{"formula": "ordered ZnS0.25Se0.75", "sg": "No. 187", "xc": "SCAN", "V/N [A^3/atom]": 22.7}
{"formula": "LaRu2P2", "sg": "No. 139", "xc": "PBEsol", "V/N [A^3/atom]": 17.1}
{"formula": "ordered NbAs0.25P0.75", "sg": "No. 5", "case": "+0.8% (001) biaxial strain", "xc": "PBEsol", "V/N [A^3/atom]": 16.1}
{"formula": "TiSi2O6", "sg": "No. 5", "xc": "rigid-ion Morse (force field)", "V/N [A^3/atom]": 14.4}
{"formula": "BaCdSb2", "sg": "No. 139", "case": "-1.5% (001) biaxial strain", "xc": "PET-OMAD-S (machine-learned potential)", "V/N [A^3/atom]": 30.2}
{"formula": "PbLa2TiO6", "sg": "No. 148", "case": "at p = 4.5 GPa", "xc": "PBE", "V/N [A^3/atom]": 14.7}
{"formula": "Ga2In2AsSb3", "sg": "No. 6", "case": "-1% (100) biaxial strain", "xc": "LDA", "V/N [A^3/atom]": 28.8}
{"formula": "fluorite CdF2", "sg": "No. 225", "lab value": "volume 13.03 Å³/atom (diffraction)", "xc": "RPBE", "V/N [A^3/atom]": 14.2}
{"formula": "PdPtSn8", "sg": "No. 21", "case": "uniaxial strain ∥ [100]: -1.5%", "xc": "PBE", "V/N [A^3/atom]": 25.3}
{"formula": "InAlO3", "sg": "No. 161", "xc": "SevenNet-0+D3(BJ) (machine-learned potential)", "V/N [A^3/atom]": 10.3}
{"formula": "ordered Ge0.9Si0.1", "sg": "No. 160", "case": "+1.2% (0001) biaxial strain", "xc": "PET-OMAD-S (machine-learned potential)", "V/N [A^3/atom]": 22.9}
{"formula": "Cd2SbCl", "sg": "No. 156", "xc": "PET-OMat-S (machine-learned potential)", "V/N [A^3/atom]": 30.9}
{"formula": "Co2InSb", "sg": "P21", "case": "at 4 GPa", "xc": "PBE", "V/N [A^3/atom]": 15.4}
{"formula": "MoCSi", "sg": "I4mm", "xc": "PET-MAD-S 1.6 (machine-learned potential)", "V/N [A^3/atom]": 12.4}
{"formula": "ZrSiC2", "sg": "No. 156", "case": "ordering with P3m1 symmetry, 38% of pairs unlike", "xc": "PBE", "V/N [A^3/atom]": 13.5}
{"formula": "HfZr4O10", "sg": "I4/m", "case": "+1.5% biaxial strain in the (100) plane", "xc": "r2SCAN", "V/N [A^3/atom]": 11.2}
{"formula": "Pt6STe5", "sg": "Cm", "xc": "PET-OMat-S (machine-learned potential)", "V/N [A^3/atom]": 23.0}
{"formula": "Pr2FeB2", "sg": "No. 62", "xc": "PBE", "V/N [A^3/atom]": 18.9}
{"formula": "rhombohedral NaNiO2", "case": "at p = 5 GPa", "lab value": "NaNiO2 (C2/m) at ambient pressure: volume 9.98 Å³/atom (diffraction)", "xc": "PET-OMat-S (machine-learned potential)", "V/N [A^3/atom]": 9.9}
{"formula": "antifluorite Rb2Te", "xc": "LAK", "V/N [A^3/atom]": 52.6}
{"formula": "YScSi2O7", "sg": "No. 5", "xc": "PBEsol", "V/N [A^3/atom]": 12.1}
{"formula": "Be2Si", "sg": "Fm-3m", "case": "+1% biaxial strain in the (001) plane", "xc": "PBEsol", "V/N [A^3/atom]": 12.2}
{"formula": "Ag2AlInTe4", "sg": "No. 82", "case": "+1.6% (001) biaxial strain", "xc": "r2SCAN", "V/N [A^3/atom]": 32.6}
{"formula": "orthorhombic tridymite (SiO2)", "sg": "No. 20", "case": "+2% (001) biaxial strain", "lab value": "unstrained SiO2 (C2221): volume 15.08 Å³/atom (diffraction)", "xc": "Tersoff (force field)", "V/N [A^3/atom]": 16.1}
{"formula": "AuCu3-type ScIn3", "sg": "No. 221", "lab value": "volume 22.18 Å³/atom (diffraction)", "xc": "rSCAN", "V/N [A^3/atom]": 22.5}
{"formula": "HfTi6N7", "sg": "No. 139", "xc": "GFN1-xTB (tight binding)", "V/N [A^3/atom]": 9.3}
{"formula": "NbMo3S7Se", "sg": "P3m1", "case": "at 8 GPa", "xc": "PBE+D3(BJ)", "V/N [A^3/atom]": 16.1}
{"formula": "TaW2CuAl7", "sg": "No. 8", "xc": "PBEsol", "V/N [A^3/atom]": 14.9}
{"formula": "Ru5CoSi2Ge", "sg": "Amm2", "xc": "PBEsol", "V/N [A^3/atom]": 13.0}
{"formula": "CuZnH3", "sg": "No. 221", "case": "at p = 12 GPa", "xc": "PBE", "V/N [A^3/atom]": 7.7}
{"formula": "HfZr2CN2", "sg": "No. 5", "xc": "PET-OMAD-S (machine-learned potential)", "V/N [A^3/atom]": 12.0}
{"formula": "Ga4Te3S", "sg": "Cmmm", "xc": "PBE", "V/N [A^3/atom]": 27.3}